First-principles data

| Compound | Space group | System | expt. | Method | Remark | Atomic volume [Å³ per atom] |
|---|---|---|---|---|---|---|
| IrCdRbBr4Cl2 | C2 | - | - | r2SCAN+D3(BJ)-ATM+SOC | - | 32.2 |
| AlB2N3 | Imm2 | - | - | LDA | - | 7.1 |
| MnSi (manganese monosilicide) | Pm-3m | - | MnSi (P213): volume = 11.82 Å³/atom (diffraction) | LDA | - | 10.3 |
| Al3NPAs | Imm2 | at 2.5 GPa | - | BLYP | - | 18.0 |
| Al2Nb | P6/mmm | - | - | PET-OMat-S (machine-learned potential) | - | 16.4 |
| Ti3Mo | Imma | - | - | EAM (force field) | doubtful: it relaxed to a cell whose proportions differ from the given one's by over 8% | 17.1 |
| BiLi4K2Sb | Pmm2 | - | - | HSE06 | - | 28.3 |
| Pb2Sc3 | R-3m | - | - | r2SCAN | - | 26.8 |